First-principles data

crystal & space group & system & functional & remark & result & expt. \\
\hline
α-cristobalite germanium dioxide & - & point defect Sb_Ge, 1/8 substitution & PBE+D3 & doubtful: it includes the strain energy of another functional's geometry & substitution energy 2.09 eV & - \\
SrCaCu2Sb2 & P-3m1 & Pt substituting for Cu, 1 in 8 & PET-OMAD-S (machine-learned potential) & - & substitution energy -0.54 eV & - \\
Pd3AgCo10 & Pm, monoclinic & - & LDA & doubtful: it includes the strain energy of another functional's geometry & formation energy 0.23 eV per atom & - \\
cubic barium stannate & - & - & r²SCAN & - & computed band gap 1.63 eV & band gap 3.1 eV (perovskite) \\
TeMoO6 & P4/mmm, tetragonal & - & LDA & doubtful & hole mass (harmonic mean over directions) 1.372 m_e & - \\
brucite-type H2CdO2 & - & two-dimensional structure, 4L & PBEsol+D3(BJ) & - & electron effective mass 0.27 electron masses & - \\
(001)-oriented FeB-type manganese monoboride surface & Pnma, orthorhombic & d_slab = 8.1 Å & GGA-PBEsol & - & mean distance to the nearest neighbour 1.926 Å; distance between the film's outermost nuclei 6.938 Å; shortest distance between two atoms 1.702 Å & - \\
Nb3CP2 & R32, rhombohedral & neutral point defect Va_P, supercell of 24 atoms & GGA-PBE & doubtful & density of states within about 0.4 eV of the Fermi level 0.577 states/eV per atom & - \\
YTlS2 & R-3m, rhombohedral & - & r²SCAN & - & lattice constant a 4.018 Å; lattice constant c 22.50 Å; density 5.660 g/cm³; mean distance to the nearest neighbour 2.877 Å; shortest distance between two atoms 2.756 Å & a = 4.04, c = 22.47 Å (alpha-NaFeO2 type) \\
(001)-oriented GdFeO3-type barium zirconium sulfide surface & - & d_slab = 6.9 Å & GGA-PBEsol & - & ionization energy 6.00 eV & - \\
Cs4PF & Pmn21 & - & GGA-PBEsol & - & lattice constant a 5.658 Å; lattice constant b 8.656 Å; lattice constant c 10.70 Å; density 3.685 g/cm³; mean distance to the nearest neighbour 3.006 Å; shortest distance between two atoms 2.837 Å & - \\
CoMnVTi & P4mm, tetragonal & - & GGA-PBE & - & density of states within about 0.2 eV of the Fermi level 0.822 states/eV per atom; mean Fermi velocity 2.359 10⁵ m/s; spin polarisation near the Fermi level 53.74 %; largest spin moment on one atom 0.801 μB & - \\
TiNbSi4 & Amm2 & (010) surface, 3.5 Å film & GGA-PBEsol & - & work function 4.70 eV & - \\
(001)-oriented scheelite-type calcium molybdate surface & - & d_slab = 8.7 Å & GGA-PBE & - & electron affinity 4.18 eV & - \\
wurtzite indium arsenide & P63mc, hexagonal & neutral point defect As_In, -3% biaxial (0001) strain, 36-atom supercell, In-rich conditions & PW91 & doubtful: it includes the strain energy of another functional's geometry & formation energy 1.89 eV & - \\
SnTiSe4 & P-3m1, trigonal & vanadium replacing titanium, +1% biaxial strain in the (0001) plane, 1/4 doping & PBE+D3(BJ) & - & density of states within about 0.4 eV of the Fermi level 0.354 states/eV per atom; spin polarisation near the Fermi level 38.02 %; net spin moment of the cell 1.359 μB; largest spin moment on one atom 1.389 μB & - \\
hexagonal cesium magnesium chloride & P63/mmc, hexagonal & neutral point defect Cs_i, supercell size: 30 atoms, reference: pure elements & PBE+D3(BJ) & doubtful: it includes the strain energy of another functional's geometry & formation energy 2.16 eV & - \\
Nb2ZrHf2S10 & P1, triclinic & neutral point defect Va_S (site 4 of 10), supercell of 30 atoms & PBE+D3(BJ) & - & density of states within about 0.4 eV of the Fermi level 0.265 states/eV per atom & - \\
Nb5C2N3 & Cm, monoclinic & neutral point defect Va_Nb (site 5 of 5), supercell of 30 atoms & r²SCAN & - & mean outward shift of the defect site's first shell of neighbours 0.163 Å; largest shift of a host atom 0.198 Å & - \\
wurtzite AlP & P63mc & (10-10) surface, 10.0 Å film & AM05 & - & electron affinity 3.72 eV & - \\
(100)-oriented TiHfGeSi3 surface & C2, monoclinic & d_slab = 4.3 Å & r²SCAN & - & work function 4.27 eV & - \\
potassium hexafluorotitanate & P-3m1, trigonal & - & r²SCAN & - & volume 14.4 Å³ per atom & volume 14.63 Å³/atom (diffraction) \\
W2SeTe3 & P3m1, trigonal & neutral point defect Va_W (next to 3 Se and 3 Te), supercell size: 24 atoms, reference: pure elements & LAK & doubtful: it includes the strain energy of another functional's geometry & formation energy 2.92 eV & - \\
Ga3In2AlN6 & C2/m, monoclinic & - & r2SCAN+D3(BJ) & - & volume 10.2 Å³ per atom & - \\
Mg6CdHgF16 & C2/m & - & SevenNet-l3i5 (machine-learned potential) & - & transverse speed of sound in a polycrystal 2.906 km/s; elastic Debye temperature 415.6 K & - \\
Nb5Te4 & I4/m & (001) surface, 7.3 Å film & LDA & - & density of states within about 0.2 eV of the Fermi level 0.630 states/eV per atom & - \\
rock-salt tin telluride & - & - & GGA-PBE & - & formation energy -0.29 eV per atom & formation enthalpy -60.7 kJ/mol (298 K) \\
PtHfSi2 & Pmn21, orthorhombic & - & GGA-PBEsol & - & lowest optical phonon at the zone centre (negative if imaginary) 74.60 cm⁻¹ & - \\
(110)-oriented chalcopyrite silver gallium telluride surface & - & d_slab = 6.7 Å & HSE06@PBE & - & electron affinity 4.29 eV & - \\
WSSe & R3m, rhombohedral & two-dimensional structure, number of layers: 1 & PBE+D3(BJ) & - & formation energy -0.65 eV per atom & - \\
(11-20)-oriented In2AsP surface & P3m1, trigonal & d_slab = 8.4 Å & BLYP & - & electron affinity 3.80 eV & - \\
Al2Sc3N5 & C2/m, monoclinic & - & SevenNet-0 (machine-learned potential) & - & formation energy -1.59 eV per atom & - \\